First-principles data

Pt2GeSi (P4/mmm), on the lattice of Ru2GeSi / DFT-PBE / density of states N(E) averaged over approximately E$_{F}$ ± 0.2 eV: 0.331 states/eV per atom
4H-ZnS (P63mc), started as P63mc (form 2) / PBE0@PBE / computed band gap: 4.22 eV; vs measured: band gap = 3.85 eV (4H)
hexagonal Nd$_{2}$Fe$_{12}$As$_{4}$P$_{3}$ (P$\bar{6}$) / DFT-PBE / ΔH$_{f}$: -0.47 eV/atom
Ta3Nb3C2N4 (Cm), at 7.5 GPa / DFT-r2SCAN / atomic volume: 10.5 Å^3/atom
orthorhombic KCoMnF$_{6}$ (Imma) / PBE+U / ΔH$_{f}$: -2.73 eV/atom
tetragonal lead titanium oxide (P4mm) / PET-MAD-S 1.6 (machine-learned potential) / atomic volume: 13.1 Å^3/atom; vs measured: volume = 12.68 Å³/atom (298 K, diffraction)
LiAgCl2 (Pmn21) / DFT-r2SCAN / static dielectric constant: 5.5
tetragonal Ru$_{2}$GeSi (P4/mmm), under 8 GPa pressure / DFT-PBE / density of states N(E) averaged over approximately E$_{F}$ ± 0.2 eV: 0.149 states/eV per atom / mean magnitude of the group velocity on the Fermi surface: 8.943 10⁵ m/s
orthorhombic MgZnO$_{2}$ (Pmn2$_{1}$) / DFT-HSE06 / computed band gap: 3.57 eV; vs measured: Mg0.5Zn0.5O (alloy): band gap = 4.5 eV (film)
KRbPt2O3 (R-3m) / DFT-PBEsol / atomic volume: 30.5 Å^3/atom
tetragonal CdHg$_{4}$Se$_{5}$ (I$\bar{4}$m2) / DFT-PBE / theoretical density: 7.112 g/cc / average nearest-neighbor distance: 2.705 Å / length of lattice vector a: 4.430 Å / c: 31.17 Å / mean bond length between the Se site and its 4 nearest neighbours: 2.708 Å
alpha-ferrous sulphate, +1.2% axial strain in the [100] direction / DFT-PBE / atomic volume: 12.1 Å^3/atom; vs measured: unstrained FeSO4 (Pnma): volume = 11.81 Å³/atom (293 K, diffraction)
monoclinic Cd$_{2}$ZnTe$_{3}$ (Cm), -0.5% axial strain in the [001] direction / mBJ / electron band mass: 0.15 m_e
ZrTe2, sheet, +6% biaxial strain in its plane / DFT-PBEsol (remark: without LO-TO splitting) / ω$_{max}$(Γ): 193 cm-1
tetragonal PbSnF$_{2}$I$_{2}$ (P4mm) / DFT (LDA) / hole effective mass (harmonic mean over directions): 0.718 m_e
InSbSeTe$_{2}$, free-standing 2D crystal / HSE03 (remark: doubtful) / EA: 4.23 eV